Calculated properties

DFT (PBEsol) predicts that CsNaLiLaI6 (space group R3) has a volume per atom of 41.3 Å3/atom.

MACE-MPA-0 (machine-learned potential) gives In2AlAs2Sb (space group P3m1) a lowest optical-branch frequency at the BZ center (negative for an imaginary mode) of 37.73 cm^-1.

Experimentally, unstrained AgGaS2 (I-42d) has a volume of 21.15 Å³/atom (diffraction). hybrid DFT (HSE06) predicts that chalcopyrite silver gallium sulfide (space group I-42d) (-3% (110) biaxial strain) has a volume per atom of 21.1 Å3/atom.

When IrO2 (P42/mnm) is measured, the resistivity is 28 μΩ cm (rutile, single crystal, in the basal plane, 300 K, resistivity) and the resistivity is 49 μΩ cm (rutile, single crystal, along c, 300 K, resistivity). DFT (PBEsol) predicts that IrO2 (space group P42/mnm) has a phonon-limited basal-plane resistivity at 300 K of 6.901 μΩ cm, a c-axis resistivity due to electron-phonon scattering at 300 K of 11.12 μΩ cm, an electron-phonon coupling constant λ of 0.155 and an electron MFP at 300 K of 16.45 nm.